Simulation summary

When rutile-type NiF₂ is calculated with HSE06 hybrid DFT, the computed E_g^dir is 5.98 eV. As measured, NiF2 (P42/mnm) has a band gap of 9.0 eV. We ran HSE06 hybrid DFT on ZrUAcO₆ (#163) and found that its computed E_g^dir is 3.81 eV. When Ge₃Cl₅F (#8) is calculated with r2SCAN+rVV10, the computed E_g^dir is 3.34 eV. When perovskite FeDyO₃ is calculated with HSE06 hybrid DFT (remark: 4f levels left out), the computed E_g^dir is 3.65 eV. Measurements on FeDyO3 (Pnma) find a band gap of 2.1 eV (nanostructure). When perovskite-type Ta₂CuO₆ (#47) is calculated with r2SCAN meta-GGA, the computed E_g^dir is 1.23 eV and the computed energy gap including spin-orbit interaction is 1.02 eV. Experiment gives Ta2CuO6 (phase not stated) a band gap of 2.4 eV (approximate). We ran HSE06 hybrid DFT on BeRbAs (#12) and found that its computed E_g^dir is 2.27 eV and its computed energy gap including spin-orbit interaction is 2.25 eV. We ran GW (G₀W₀@r2SCAN) on Zn₄Se₃S (#215) and found that its computed E_g^dir is 2.89 eV, its VBM quasiparticle weight Z is 0.78, its quasi-particle pole strength at the conduction band bottom is 0.81, its computed energy gap including spin-orbit interaction is 2.79 eV and its computed smallest direct gap including spin–orbit coupling (SOC) is 2.79 eV. We ran HSE06 hybrid DFT on CaGa6Se10 (C2) and found that its computed E_g^dir is 2.45 eV and its computed energy gap including spin-orbit interaction is 2.41 eV. We ran HSE06 hybrid DFT on CuCaAs₂O₇ (#14) and found that its computed E_g^dir is 4.43 eV. We ran HSE06 hybrid DFT on Ag₂RbPSe₄ (#23) and found that its computed E_g^dir is 1.30 eV and its computed energy gap including spin-orbit interaction is 1.31 eV. When HgCu₂K₃Cl₉ (#12) is calculated with HSE06 hybrid DFT, the computed E_g^dir is 0.33 eV. When TiK₂O₃ (#63) is calculated with HSE06 hybrid DFT, the computed E_g^dir is 5.19 eV and the computed energy gap including spin-orbit interaction is 5.19 eV. When Ac₂PrK₃Se₆ (#12) is calculated with r2SCAN+rVV10 (remark: 4f levels left out), the computed E_g^dir is 2.68 eV, the computed energy gap including spin-orbit interaction is 2.41 eV and the computed smallest direct gap including spin–orbit coupling (SOC) is 2.55 eV. We ran HSE06 hybrid DFT on SrSeF₆ (#166) and found that its computed E_g^dir is 5.38 eV and its computed energy gap including spin-orbit interaction is 5.20 eV. We ran HSE06 hybrid DFT on RbLaSeS (R3m) and found that its computed E_g^dir is 3.50 eV, its computed energy gap including spin-orbit interaction is 3.04 eV and its computed smallest direct gap including spin–orbit coupling (SOC) is 3.40 eV. When Sn₂CuBa₂F₁₄ (#15) is calculated with r2SCAN+U, the computed E_g^dir is 3.64 eV and the computed energy gap including spin-orbit interaction is 3.61 eV.